DFT results

formula	space group	case	theory	remark	result	expt.
Al2Pd9Nb	P4/mmm	-	DFT (r2SCAN)	-	lattice constant a 3.903 Å; lattice constant c 11.63 Å	-
MnNbAs	P-62m	-	hybrid DFT (HSE06)	not the ground state	computed band gap 0.00 eV	-
AgRbBr3	I4/m	-	DFT (r2SCAN)	-	density of states within about 0.4 eV of the Fermi level 0.239 states/eV per atom	-
Cd4MgS3Te2	I-4m2	(1 0 0) surface, 8.6 Å thick film	DFT-LDA	-	electron affinity 4.46 eV	-
Zn5AuPdMg	C2/m	-	DFT (r2SCAN)	doubtful	energy of mixing from MgPd2Zn5 and MgAu2Zn5 in the Immm structure 6.981 meV/atom	-
Ti2Si3C5	I-4m2	Ta incorporated on the Ti sublattice, 1 out of 10	MACE-MPA-0 (machine-learned potential)	-	substitution energy -0.25 eV	-
benitoite-type BaSi4O9	-	-	PBEsol+D3(BJ)	-	computed widest gap near the Fermi level 4.263 eV; computed gap between filled and empty levels 4.263 eV	-
Zn2Pd9V	P4/mmm	neutral vanadium on the Zn site, 48-site supercell	vdW-DF3-opt2	-	density of states within about 0.4 eV of the Fermi level 0.858 states/eV per atom	-
Au4SrSb	F-43m	neutral Au on the Sb site, relative to the pure elements, supercell of 24 atoms	DFT (r2SCAN)	-	formation energy -0.32 eV	-
AlNiPt2Co2	-	(110) surface slab, thickness t ≈ 8 Å	DFT (r2SCAN)	-	work function 4.92 eV	-
ordered Mg0.5Cd0.5S	Cm	(0 1 0) surface, 4.1 Å thick film	PET-MAD-S 1.6 (machine-learned potential)	-	surface energy 0.48 J/m2	-
Gadox (Gd2O2S)	-	(10-11) surface, 8.9 Å thick film	DFT (r2SCAN)	-	ionization potential 2.09 eV	-
Al3NiPt2Ti2Hf	Amm2	-	PET-OMat-S (machine-learned potential)	-	shear modulus (Hill average) 67.01 GPa; Young's modulus (Hill average) 174.5 GPa; highest zone-centre vibration of the computed cell 327.8 cm⁻¹; Poisson's ratio (Hill average) 0.302; longitudinal speed of sound in a polycrystal 5.038 km/s; transverse speed of sound in a polycrystal 2.684 km/s	-
BaLaNiBiO6	Cm	-	hybrid DFT (HSE06)	-	computed widest gap near the Fermi level 0.426 eV; computed gap between filled and empty levels 0.426 eV	-
Al5Zn2Ta	C2/m	-	r2SCAN+SOC	-	density of states within about 0.4 eV of the Fermi level 0.342 states/eV per atom	-
Ga3RuSr2	P63/mmc	(10-10) surface, 5.0 Å thick film	hybrid DFT (HSE06)	doubtful: it includes the strain energy of another functional's geometry	surface energy 0.68 J/m2	-
CuCo2Ru	R3m	-	MS0	-	density of states within about 0.4 eV of the Fermi level 0.875 states/eV per atom; spin polarisation near the Fermi level -11.10 %; largest spin moment on one atom 1.789 μB	-
Mn2LaSr2O7	I4mm	-	DFT (r2SCAN)	-	density of states within about 0.4 eV of the Fermi level 0.092 states/eV per atom; spin polarisation near the Fermi level 99.76 %; largest spin moment on one atom 3.103 μB	Mn2LaSr2O7 (bilayer Ruddlesden-Popper, tetragonal, type-A AFM, I4/mmm): ordered moment = 2.63 μB (for Mn, 20 K, single crystal neutron diffraction)
α-cristobalite BeF2	-	(0 0 1) surface, 5.0 Å thick film	DFT (PBEsol)	-	ionization potential 9.36 eV	-
Y3PS2	P-3m1	-	PET-OMat-S (machine-learned potential)	without LO-TO splitting	highest zone-center phonon 297 cm-1	-
ZrZnAgCuSe4	C2	-	AM05	-	energy of mixing from Cu2ZnZrSe4 and Ag2ZnZrSe4 in the Fmm2 structure -0.870 meV/atom	-
epsilon-InSe	P-6m2	Mo substituting for In (site 2 of 2), 1 in 16	DFT (PBEsol)	doubtful: the moment doesn't fit the electron count, so bands are partly filled on this k-mesh	net spin moment of the cell 1.108 μB; largest spin moment on one atom 1.173 μB	-
Al5Sb3Te3	Pmm2	neutral Sb vacancy (site 2 of 2), 44-atom cell, from the pure elements	hybrid DFT (HSE06)	doubtful: it includes the strain energy of another functional's geometry	formation energy 3.94 eV	-
Ti4NbMo3C4	R3m	neutral H interstitial, 24-atom cell	r2SCAN+D3(BJ)-ATM	-	density of states within about 0.4 eV of the Fermi level 0.703 states/eV per atom	-